C5N4 (R3c), +2% biaxial strain in the (11-20) plane
functional: HSE06+D3
theoretical Eg: 7.71 eV

BiTaTe4 (C2/m)
functional: LAK
average DOS within approximately ±0.2 eV of the Fermi level: 0.251 states/eV per atom

C12H6Se6 (C2/c), at 8 GPa
functional: HSE06+D3(BJ)
remark: doubtful: the cell isn't fully relaxed
cell volume per atom: 11.2 Å3/atom
measured: C12H6Se6 (C2/c) at ambient pressure: volume = 16.01 Å³/atom (295 K, diffraction)

SrAuS2 (strontium gold sulfide) (R-3m)
functional: GGA-PBEsol
average DOS within approximately ±0.2 eV of the Fermi level: 1.133 states/eV per atom
mean magnitude of the group velocity on the Fermi surface: 1.944 10⁵ m/s
elastic stiffness c11: 34.58 GPa
elastic stiffness c12: 24.55 GPa
elastic stiffness c13: 32.18 GPa
elastic stiffness c33: 51.54 GPa

intermetallic Ag2Al3 (P-3m1)
functional: r²SCAN
theoretical density: 5.586 g/cm^3
mean distance to the closest neighbouring atom: 2.584 angstrom
a-axis lattice constant: 4.355 angstrom
unit-cell parameter c: 5.368 angstrom
⟨d⟩ from the Ag site to its 8 NNs: 2.685 angstrom

hexagonal zirconium monoxide
functional: GGA-PBEsol
cell volume per atom: 12.6 Å3/atom
measured: ZrO (Fm-3m): volume = 12.33 Å³/atom (diffraction)

AsAt3 (R-3)
functional: vdW-DF2
heat of formation: -0.35 eV per atom

intermetallic MnCo3Al2 (P4/mmm)
functional: PBEsol+DMFT
highest long-lived on-site d-electron moment in the paramagnetic (PM) phase: 3.208 μB
highest instantaneous on-site magnetic moment of the d electrons: 3.441 μB